Simulation summary

MACE-MPA-0 (machine-learned potential) predicts that LaSi2NbO8 (100) [I-4m2, #119] (t_film = 6.9 Å) has a surface energy σ of 0.4 J m-2. PBEsol gives AlInN2 (010) [Pmc21, #26] (t_film = 11.5 Å) an average nearest-neighbor distance ⟨dNN⟩ of 1.942 angstrom, a geometric slab thickness excluding atomic radii of 9.361 angstrom and a minimum nearest-neighbour distance of 1.884 angstrom. PBEsol predicts that ScLuLa2O6 [P3m1, #156] has an ω_max(Γ) of the simulation cell of 634.5 cm⁻¹. PBEsol gives neutral v_{Hg} in HgCd3Te4 [Pm, #6] (periodic cell with 32 atoms) a mean outward displacement of first-shell atoms from the defect site of -0.289 angstrom and a greatest distance moved by any host atom of 0.312 angstrom. PET-OMat-S (machine-learned potential) gives CsK3Li2La2Cl12 [P-4m2] an ω_max(Γ) of the simulation cell of 276.3 cm⁻¹. PBEsol gives Si substituting for Ga (site 3 of 3) in Ga3Al2As4Sb [Cm] (1 in 9) (remark: doubtful) a substitutional energy of 1.1 eV. HSE06@PBE predicts that GeSiS3O [P1] has a calculated bandgap of 3.9 eV. r2SCAN gives protactinium tetrabromide (101) [I41/amd, #141] (t_film = 11.8 Å) (remark: doubtful: it includes the strain energy of another functional's geometry) a surface energy σ of 0.0 J m-2. PBE predicts that AgAl3 [Pm-3m, #221] has a DOS within ~0.4 eV of EF of 0.375 states/eV per atom. r²SCAN+D4 gives a (100)-cut slab of barium monosilicide (thickness of about 7 Å, with substitution of the outermost Ba by Ca) a DOS within ~0.2 eV of EF of 0.635 states/eV per atom. PET-OMat-S (machine-learned potential) gives neutral v_{Sb} (next to 1 Al, 1 Ga and 2 In) in AlGaInSb3 [Cm, #8] (supercell size: 36 atoms, reference: pure elements) an E_f of 2.2 eV. rigid-ion Morse (force field) gives thortveitite (Sc2Si2O7) [C2/m] a mean atomic volume of 12 Å^3/atom. When it is measured, the volume is 11.47 Å³/atom (diffraction). PBEsol gives delta-tungsten mononitride a DOS within ~0.2 eV of EF of 0.492 states/eV per atom and a mean Fermi velocity ⟨vF⟩ of 7.332 10⁵ m/s. GLLB-SC predicts that CdI2-type magnesium iodide has an electron effective mass of 0.49 m_0. PBEsol predicts that Bi2Mg2Ca (11-20) [P-3m1, #164] (t_film = 7.1 Å) has an electron affinity χ of 3.9 eV. MACE-MPA-0 (machine-learned potential) gives Ta2ZrHfO8 [I-4, #82] (remark: doubtful: the cell and its end members may not have kept one structure) a mixing enthalpy with respect to I-42m HfZr3O8 and I-42m HfTa3O8 of -42.68 meV/atom. PBEsol predicts that NbTi2N3 [Pmmm, #47] has a formation enthalpy of -1.7 eV/atom. PBE gives Si2GeC [P-4m2, #115] a mean atomic volume of 15 Å^3/atom. SevenNet-0 (machine-learned potential) gives the (100) surface of SiGeO4 [Cmmm] (12.3 Å film) a surface energy σ of 1.0 J m-2. PBE+D3(BJ) predicts that neutral v_{Bi} (site 2 of 2) in kochkarite (Bi4PbTe7) [P-3m1, #164] (periodic cell with 36 atoms) (remark: doubtful: the moment doesn't fit the electron count, so bands are partly filled on this k-mesh) has a total magnetization of the cell of 1.223 μB and a maximum atom-resolved spin moment of 0.102 μB. r2SCAN gives Zn substituting for In in MgCdIn4S8 [F-43m] (12.5% Zn) a total magnetization of the cell of 0.994 μB and a maximum atom-resolved spin moment of 0.092 μB. r²SCAN+D3(BJ) predicts that a 2D form of BiSbSeTe2 [Pm, #6] (N = 2 layers) (remark: doubtful) has an electron affinity χ of 4.3 eV. LDA gives Sc5YN6 (100) [C2/m, #12] (t_film = 14.6 Å) an E_vac − EF of 3.6 eV. PET-OMAD-S+D3(BJ) (machine-learned potential) predicts that AlBN2 [Pmc21, #26] has a formation enthalpy of -1.3 eV/atom. r2SCAN gives In_{Si} in C54 titanium disilicide [Fddd, #70] (doped at 1 in 24, biaxially strained by +2.4% in the (001) plane) (remark: doubtful: it includes the strain energy of another functional's geometry) a substitutional energy of 1.3 eV. PBE gives WPb2O5 [C2/m, #12] an electron effective mass of 0.89 m_0. PBE predicts that PdPtGeSi [Pmc21, #26] has a DOS within ~0.2 eV of EF of 0.282 states/eV per atom, an arithmetic mean of the Voigt and Reuss shear moduli of 56.78 GPa and an aggregate Young's modulus Y (VRH) of 150.4 GPa. HSEsol gives BaSrH4 (101) [P4/mmm, #123] (t_film = 14.1 Å) a calculated bandgap of 1.9 eV. r2SCAN predicts that a 2D form of Hf2SSe3 [C2/m, #12] (N = 2 layers) has an ionisation energy of 5.9 eV. HSE06 gives a 2D form of platinum disulfide [P-3m1, #164] (N = 3 layers) an ionisation energy of 5.8 eV. rSCAN gives zinc-blende cadmium sulfide (110) (t_film = 4.2 Å) an electron affinity χ of 3.9 eV. As measured, CdS (P63mc) has an electron affinity of 4.6 eV. PBE+D3(BJ) predicts that a 2D form of CuSr2O2I2 [I4/mmm, #139] (1L nanosheet) has a cleavage energy of 0.3 J m-2.